## HfO2 in P42/nmc
hybrid DFT (HSE06) results
calculated E_gap: 6.3 eV
experiment: HfO2 (phase not stated): band gap 5.8 eV

## Ge3N4 in P31c, +1.2% uniaxial strain along [0001]
DFT-LDA results
calculated E_gap: 2.4 eV

## Bi4O4Cl3Br in Amm2
HSE06@PBE results
calculated E_gap: 3.4 eV

## HfGeO4 in I4_1/a
DFT (PBE) results
calculated E_gap: 4.1 eV

## SnSi2O6 in C222, +3% uniaxial strain along [010]
DFT (PBEsol) results
calculated E_gap: 3.2 eV

## Al2Ga3InP6 in Pm, +1.5% uniaxial strain along [010], other dimensions held
GW (G0W0@PBE) results
calculated E_gap: 2.2 eV

## CdAl2HfO6 in P-3m1
DFT-LDA results
calculated E_gap: 1.6 eV

## BiCuF4 in R-3m
DFT (PBE) results
calculated E_gap: 0.8 eV

## Ru3Mn in P4/mmm
rSCAN results
remark: doubtful
calculated E_gap: 0.0 eV

## CuAu-I ordered InGaAs2 in P-4m2, -0.8% biaxial strain in the (001) plane
DFT-LDA results
calculated E_gap: 0.0 eV
experiment: Ga0.5In0.5As (alloy, F-43m): band gap 0.72 eV (polycrystal, 300 K, direct, n = 5e16 to 2.5e18 cm-3, photoconductivity)

## marcasite-type OsP2, +1.6% uniaxial strain along [010]
DFT (PBE) results
calculated E_gap: 0.8 eV
experiment: unstrained OsP2 (C18, Pnnm): band gap 1.2 eV

## Pb2Ta2Ca in P4/nmm
DFT (PBE) results
calculated E_gap: 0.0 eV

## WGeO4 in P2_13
HSE06@PBE results
calculated E_gap: 4.9 eV

## In2TeSe, 2D form
HSE06@PBE results
calculated E_gap: 1.8 eV

## K8GaNbO8 in C2/m
DFT (PBE) results
calculated E_gap: 0.0 eV

## SnCd3Hf4O12 in Im-3
DFT-LDA results
calculated E_gap: 3.2 eV

## Al2YLuO6 in R32, at 3 GPa
HSE06@PBE results
calculated E_gap: 7.2 eV

## TiO2 in Fm-3m, on the lattice of ZrO2
MS2 results
calculated E_gap: 1.4 eV
experiment: unstrained TiO2 (phase not stated): band gap 3.0 eV (bulk)

## SnTiPbBaO6 in F-43m, +1.2% uniaxial strain along [001]
HSEsol results
calculated E_gap: 4.2 eV

## Sr3O2Se in P-3m1, on the lattice of Sr3O2S
HSE06@PBE results
calculated E_gap: 2.6 eV

## Ge2Si in C2/m
AM05 results
calculated E_gap: 0.5 eV

## sulvanite-type TaCu3Te4
DFT (PBE) results
calculated E_gap: 1.1 eV

## GaAl3As4 in P-43m, -2.25% biaxial strain in the (111) plane, other dimensions held
GW (G0W0@PBEsol) results
calculated E_gap: 1.7 eV
experiment: unstrained Ga0.25Al0.75As (alloy, F-43m): band gap 2.0 eV (300 K, indirect, Schottky barrier photoresponse)

## WMoO6 in P4mm, -2.4% uniaxial strain along [110]
GW (G0W0@PBE) results
remark: doubtful: the cells may differ in a second way, such as a distortion that only some of them made, so their differences needn't come from the stated change
calculated E_gap: 1.1 eV

## RuBiO3 in R3c
DFT (r2SCAN) results
calculated E_gap: 0.0 eV

## AuAg2Sn in Amm2, on the lattice of AuCu2Sn
DFT (PBE) results
calculated E_gap: 0.0 eV

## Ga6PN5 in P31m, +1.5% biaxial strain in the (0001) plane
HSE06@PBE results
calculated E_gap: 2.3 eV

## GeSSe in C2, I212121 order
hybrid DFT (HSE06) results
calculated E_gap: 2.6 eV

## TiZrBa2O6 in Fm-3m, +1.5% biaxial strain in the (001) plane
SCAN results
calculated E_gap: 2.7 eV
experiment: unstrained TiZrBa2O6 (alloy, Pm-3m): band gap 3.3 eV (diffuse reflectance)

## SnHfO4 in P-4m2
B3LYP results
calculated E_gap: 3.5 eV

## half-Heusler PtYSb
hybrid DFT (HSE06) results
calculated E_gap: 0.9 eV
experiment: band gap 0.16 eV (high-temperature resistivity)

## SiO2 in P6222
HSEsol results
calculated E_gap: 7.4 eV
experiment: SiO2 (phase not stated): band gap 9.0 eV (indirect)